First-principles data

According to N12, L10 AuCu (P4/mmm) has a cell volume per atom of 15 Å^3/atom. Experimentally, it has a volume of 14.39 Å³/atom (diffraction).
At the r2SCAN+D3(BJ)-ATM level, tetragonal CuFr$_5$O$_2$Po (No. 123) shows a cell volume per atom of 40 Å^3/atom.
At the PET-MAD-S 1.6 (machine-learned potential) level, orthorhombic La$_4$Se$_3$O$_4$ (No. 38) shows a cell volume per atom of 21 Å^3/atom. When it is measured, the volume is 21.19 Å³/atom (diffraction).
At the r2SCAN meta-GGA level, monoclinic Ti$_2$LaKO$_6$ (No. 12) shows a cell volume per atom of 17 Å^3/atom.
According to PET-OMat-S (machine-learned potential), tetragonal InMoO$_4$ (No. 109) has a cell volume per atom of 12 Å^3/atom.
According to DFT-LDA, elpasolite LaLiCs$_2$Cl$_6$ has a cell volume per atom of 28 Å^3/atom.
At the N12 level, In2Al4P3As3 (P3m1) shows a cell volume per atom of 23 Å^3/atom.
At the HISS level, tetragonal ZnHf (No. 129) shows a cell volume per atom of 18 Å^3/atom.
According to optB88-vdW, VMo2 (I4/mmm) has a cell volume per atom of 15 Å^3/atom.
At the GGA-PBEsol level, VIrPb (F-43m) shows a cell volume per atom of 19 Å^3/atom.
According to rigid-ion Morse (force field), cubic CaSr$_3$O$_4$ (No. 221) (+0.5% uniaxial strain along [001]) has a cell volume per atom of 16 Å^3/atom.
According to HSE06 hybrid DFT, AgScGeS4 (I-4) has a cell volume per atom of 26 Å^3/atom.
At the MACE-MPA-0 (machine-learned potential) level, trigonal Al$_2$VTi$_3$C$_2$ (No. 156) shows a cell volume per atom of 13 Å^3/atom.
At the r2SCAN meta-GGA level, monoclinic TaAlO$_4$ (No. 12) shows a cell volume per atom of 12 Å^3/atom. In the lab, it shows a volume of 11.73 Å³/atom (diffraction).
According to AM05, FeAl (Pm-3m) has a cell volume per atom of 12 Å^3/atom. Experimentally, it has a volume of 12.32 Å³/atom (diffraction).
At the r2SCAN meta-GGA level, orthorhombic Rb$_3$ClIBr (No. 44) shows a cell volume per atom of 43 Å^3/atom.
According to optPBE-vdW, BeF2 (I-42d) has a cell volume per atom of 12 Å^3/atom. Experiment gives BeF2 (P6222) a volume of 12.43 Å³/atom (diffraction).
At the optPBE-vdW level, AgTlI2 (I4/mcm) shows a cell volume per atom of 36 Å^3/atom. In experiments on it, the volume is 33.30 Å³/atom (diffraction).
At the rVV10 level, orthorhombic LiO$_2$Cl (No. 63) (at 1 GPa) shows a cell volume per atom of 13 Å^3/atom. Experimentally, LiO2Cl (P42/ncm) at ambient pressure has a volume of 14.35 Å³/atom (293 K, diffraction).
According to r2SCAN-L, cubic GaY$_3$N (No. 221) (+0.8% uniaxial strain along [001]) has a cell volume per atom of 21 Å^3/atom.
At the r2SCAN meta-GGA level, Ca4Cd4SiGe3 (I4mm) shows a cell volume per atom of 24 Å^3/atom.
At the HISS+SOC level, tetragonal Al$_4$Ti$_2$La (No. 139) shows a cell volume per atom of 19 Å^3/atom.
According to rVV10, triclinic GaHgF$_4$ (No. 2) has a cell volume per atom of 15 Å^3/atom.
According to HSE12s, tetragonal V$_2$YGe$_2$ (No. 139) has a cell volume per atom of 17 Å^3/atom.